Simulation summary

Crystal	Space group	Case	Theory	Remark	Result	measured
ordered Sn₀.₅Si₀.₅O₂	P2₁/c, No. 14	(001) in-plane biaxial strain of +2.4%	PBEsol	-	computed smallest direct gap 1.816 eV	-
Cs2SnBr3I3	Fmm2	-	PBE+D3(BJ)	-	computed smallest direct gap 0.576 eV	Cs2SnBr3I3 (cubic, Fm-3m): band gap 1.43 eV
Cd₃PtSe₃Te	P4/mmm, No. 123	lattice parameters set to PtGe₃Se₃Te values	PBEsol	doubtful	density of states within about 0.2 eV of the Fermi level 0.275 states/eV per atom	-
ordered CsAuI₁.₅Cl₁.₅	Fmm2, No. 42	-3.6% uniaxial strain parallel to [001]	PBE0@PBE	-	computed band gap 1.7 eV	-
Ti	Fm-3m	-	LDA	-	volume 16 Å³ per atom	Ti (P63/mmc): volume 17.66 Å³/atom (diffraction)
ordered MoS₁.₅Se₀.₅	P2₁/m, No. 11	+1.5% [010] uniaxial strain, lateral dimensions fixed	GFN1-xTB (tight binding)	doubtful: it relaxed to a cell whose proportions differ from the given one's by over 8%	electron effective mass 0.83 electron masses	-
cesium hexaiodotellurate(IV) (Cs₂TeI₆)	Fm3̄m, No. 225	-	PW91	-	computed smallest direct gap 1.425 eV	-
AuBiF4	Cmmm	-	HSEsol	-	computed smallest direct gap 1.977 eV	-
SnEu₂Li₂	Fdd2, No. 43	-	PBE+U	-	magnetic moment 3.2 μB per atom	-
ZnHgPI	Pmm2, No. 25	-	GW (G0W0 from PBE)	-	computed smallest direct gap 2.045 eV	-
Fe₄Co₄CO	Pmmm, No. 47	-	PBEsol	-	computed band gap 0.0 eV	-
Si2CO6	C222	at 2.5 GPa	PBEsol	-	computed band gap 5.9 eV	-
SiGeP₂O	P2₁, No. 4	-	PBEsol	-	volume 19 Å³ per atom	-
Fe2Nb2O7	Ima2	-	PBE+U	-	volume 14 Å³ per atom	-
ordered HgSe₀.₇₅Te₀.₂₅	P3m1, No. 156	-	SevenNet-l3i5 (machine-learned potential)	-	lowest optical phonon at the zone centre (negative if imaginary) 16.54 cm⁻¹	-
AlB₅N₅P	P3m1, No. 156	-	r2SCAN+rVV10	-	density of states within about 0.4 eV of the Fermi level 0.144 states/eV per atom	-
ZrSn3S8	P-3m1	-	rVV10	-	electron effective mass 0.54 electron masses	-
L12 PtFe₃	Pm3̄m, No. 221	-	LDA	-	density of states within about 0.2 eV of the Fermi level 1.466 states/eV per atom; mean Fermi velocity 3.713 10⁵ m/s; largest spin moment on one atom 0.000 μB; spin polarisation near the Fermi level 7.34 %	ordered moment 2.7 μB (Cu3Au type, for Fe, 4.2 K, atomically ordered)
MgGaScO₄	R3m, No. 160	-	MACE-MPA-0 (machine-learned potential)	without LO-TO splitting	highest zone-center phonon 618 cm⁻¹	-
Ti2HfO5	Cm	-	PBEsol	-	volume 12 Å³ per atom	-
Al₇Zr₁₀	P3̄1m, No. 162	-	PET-OMat-S (machine-learned potential)	-	elastic constant C11 89.33 GPa; elastic constant C12 140.4 GPa; elastic constant C13 60.03 GPa; elastic constant C33 105.8 GPa; elastic constant C44 23.88 GPa	-
NiIrTi₂Si₂	P2₁/m, No. 11	+1.5% uniaxial strain parallel to [001]	r2SCAN	-	volume 14 Å³ per atom	-
InZnScO₄	R3m, No. 160	-	LDA	-	volume 12 Å³ per atom	-
Pt₆Mo₂W	C2/m, No. 12	-0.8% uniaxial strain parallel to [001]	EAM (force field)	-	volume 16 Å³ per atom	-